Computed values

formula, symmetry, system, functional, result, observed
ReW3HfLu, R3m, -, DFT (PBEsol), Allen–Dynes logarithmic average frequency 15.7 meV; λ_ep⟨(ħω)²⟩ 66 meV², -
Ga2Mg2Ca, I4/mmm, -, DFT (PBEsol), minimum eigenvalue of the electron-phonon resistivity tensor ρ_e-ph at room temperature 16.61 μΩ cm; resistivity anisotropy ρ_max/ρ_min 1.04; electrical resistivity of a square nanowire 8 nm wide at room temperature 30.2 μΩ cm, -
LiCm2HO3, Immm, -, r2SCAN meta-GGA, average volume per atom 11.3 Å³/atom, -
Ga2NiMg, Cmcm, -, "r²SCAN, from the Fermi surface", mean plasma frequency 5.86 eV, -
Ir2BaP2, I4/mmm, compare: structure, LDA against the same structure, LDA energy above the lower-energy polymorph in the trial report 24 meV/atom, -
β-SnS, Cmcm, -, vdW-DF3-opt2, average volume per atom 24.0 Å³/atom, SnS (Pnma): volume = 24.54 Å³/atom (diffraction)
Li2OsP2, P4/mbm, -, DFT (PBEsol), mass density 6.48 g cm⁻³; Fermi-level density of states 0.30 per eV per atom, -
stephanite (Ag5SbS4), -, -, r2SCAN meta-GGA, heat of formation -0.18 eV atom⁻¹, -
Li2Ge2O5, C2/m, -, r2SCAN meta-GGA, average volume per atom 9.5 Å³/atom, -
Ni4ScP2, P4_2/mnm, -, DFT (PBEsol), mass density 6.84 g cm⁻³; Fermi-level density of states 0.67 per eV per atom, -
SnCaNa5Sb, Pmm2, -, r²SCAN+rVV10, mass density 3.05 g cm⁻³; E_coh 2.24 eV atom⁻¹, -
Pd3Lu, Pm-3m, -, r2SCAN meta-GGA, electrical resistivity of a square nanowire 8 nm wide at room temperature (r2SCAN) 19.8 μΩ cm, -
Y2Lu3Ge3, Cmcm, -, r2SCAN meta-GGA, average volume per atom 23.7 Å³/atom, -
SrAuH, P4/nmm, -, r2SCAN meta-GGA, total magnetic moment per atom 0.00 Bohr magnetons per atom, -
MgLi2Br4, Pmn2_1, -, r2SCAN meta-GGA, high-frequency dielectric constant 2.67; frequency of the lowest Γ-point optical mode 38 cm-1; maximum phonon frequency ω_max at Γ (with NAC) 364 cm-1, -
Ta3KO5F6, P-6, -, "a learned potential, harmonic, on a structure that the potential relaxed and DFT didn't", "minimum optical mode frequency at Γ from a machine-learning force field (MLFF, imaginary modes negative) -43 cm-1; highest zone-centre mode wavenumber from an ML force field neglecting LO/TO splitting 959 cm-1; MLIP-predicted frequency of the softest cell-doubling mode (negative for an unstable mode) -43 cm-1; frequency of the most unstable phonon mode with a machine-learned interatomic potential (negative, or 0 if all modes are stable) -43 cm-1; maximum phonon frequency (machine-learning potential) 981 cm-1", -
InScCs2Br6, Fm-3m, -, r²SCAN+rVV10, heat of formation -1.78 eV atom⁻¹, -
Tl5Se2Cl, I4/mcm, -, r²SCAN+rVV10, effective hole mass m_h* along the direction of largest mass 0.32 m_e; VB1–VB2 splitting at the VBM 0.32 eV; minimum CB to CB+1 separation ΔE_min around the CBM 0.49 eV; smallest energy separation to the next band among states near the valence band maximum 0.27 eV; larger of the average electron and hole effective masses 0.27 m_e, -
BaPd3Al2, P6/mmm, -, r2SCAN meta-GGA, total magnetic moment per atom 0.00 Bohr magnetons per atom, -
HgMgSe2, P-4m2, -, r²SCAN with spin-orbit coupling, "energy separation between the valence-band maximum and the split-off band in r2SCAN 0.318 eV; valence-band-edge spin splitting calculated with r²SCAN 5 meV; α_R (VBM, r2SCAN) 0.32 eV Å; spin splitting at the bottom of the conduction band with the r2SCAN meta-GGA 0.000 meV; r2SCAN Rashba coefficient α_R at the CBM 0.10 eV Å", -
CuSi4P3, Pmm2, -, "PBEsol, at 300 K with vibrations", "finite-temperature volume V at room temperature (DFT-PBEsol, vibrations included) 18.42 Å³/atom", -
Al2HgS4, Fd-3m, -, r2SCAN meta-GGA, mass density 4.63 g cm⁻³; energy above the convex hull of competing phases 19 meV/atom; E_coh 3.75 eV atom⁻¹, "density = 4.68 g/cm³ (spinel, metastable high-pressure phase, X-ray density)"
Li2CN2, I4/mmm, -, r2SCAN meta-GGA, shear modulus of elasticity 15.5 GPa; E 42.3 GPa, -
YBeI, P-3m1, -, DFT (PBE), heat of formation -0.68 eV atom⁻¹, -